Formula, Symmetry, System, Functional, Remark, Highest phonon wavenumber at q = 0 (without LO–TO splitting) [cm⁻¹], experimental value
Ag5Cu, P4/mmm, -, EAM (force field), without LO-TO splitting, 192, -
HfNb3N4, C2/m, -, PET-MAD-S 1.6 (machine-learned potential), without LO-TO splitting, 531, -
Li2CdTl, F-43m, -, PET-OMAD-S (machine-learned potential), without LO-TO splitting, 297, -
In3Ga2BN6, P3m1, -, PET-OMAD-S (machine-learned potential), without LO-TO splitting, 1162, -
Pb2ZnO3, P-3m1, -, SevenNet-0+D3(BJ) (machine-learned potential), without LO-TO splitting, 408, -
CoNiRhSe4, Cm, -, PET-OMat-S (machine-learned potential), without LO-TO splitting, 232, -
C7H6N4Se3, P-1, -, PET-MAD-S 1.6+D3(BJ) (machine-learned potential), without LO-TO splitting, 3152, -
Ag6AsPTe8, Pm, -, PET-OMAD-S (machine-learned potential), without LO-TO splitting, 302, -
Zn8SSe2Te5, Pmm2, -, Stillinger-Weber (force field), without LO-TO splitting, 413, -
Cd6Co, R-3, -, HSE06, doubtful; without LO-TO splitting, 126, -
Mn2W7, P-3m1, -, PET-OMat-S (machine-learned potential), without LO-TO splitting, 208, -
monoclinic carbon tetrabromide, -, -, rev-vdW-DF2, without LO-TO splitting, 613, -
Mn7Ni3, C2/m, -, SevenNet-l3i5 (machine-learned potential), not the ground state; without LO-TO splitting, 302, -
TiMo2Si3C6, P3m1, -, PET-OMat-S (machine-learned potential), without LO-TO splitting, 758, -
HfTi3Si2C6, P3m1, -, MACE-MPA-0 (machine-learned potential), without LO-TO splitting, 680, -
PdCuGa2, P4/mmm, -, HSE03, without LO-TO splitting, 197, -
C10F8, P2_1/c, pressure: 1 GPa, r²SCAN+D3(BJ), without LO-TO splitting, 1692, -
SrCa4Mg, P4/mmm, -, PBEsol, without LO-TO splitting, 195, -
Ca4ZnCu5Ga2, Amm2, -, PET-OMAD-S (machine-learned potential), without LO-TO splitting, 216, -
Ti2Pt3, Cmcm, -, EAM (force field), without LO-TO splitting, 273, -
Ag2CdGeS3Se, Cm, -, PBEsol, without LO-TO splitting, 359, -
AuAlS2, P4_2/m, -, PBEsol, doubtful: it relaxed to a cell whose proportions differ from the given one's by over 8%; without LO-TO splitting, 495, -
FeCoPd2, P3m1, -, SevenNet-l3i5 (machine-learned potential), without LO-TO splitting, 353, -
ZrAu4, I4/m, -, HSE06, without LO-TO splitting, 176, -
Mg3Ag4Al, I4/mmm, -, PBEsol, without LO-TO splitting, 262, -
Sc6N, P-31m, -, MACE-MPA-0 (machine-learned potential), without LO-TO splitting, 404, -
nickel oxide, Fm-3m, "biaxial ε∥ = +0.8%, (001) plane", PBEsol, not the ground state; doubtful; without LO-TO splitting, 359, "NiO (Fm-3m): highest zone-centre phonon 399 cm⁻¹ (at room temperature, by infrared reflectivity, on a single crystal)"
TaMnNi6, P4/mmm, -, PET-OMat-S (machine-learned potential), without LO-TO splitting, 265, -
CdSn3S4, R-3m, -, PET-OMAD-S (machine-learned potential), without LO-TO splitting, 236, -
Mo4Co2NiRu, Pmm2, -, PBEsol, without LO-TO splitting, 260, -
Ga4P3Bi, I-42m, -, PBEsol, without LO-TO splitting, 356, -
LaScOSe2, P4/nmm, -, MACE-MPA-0 (machine-learned potential), without LO-TO splitting, 512, -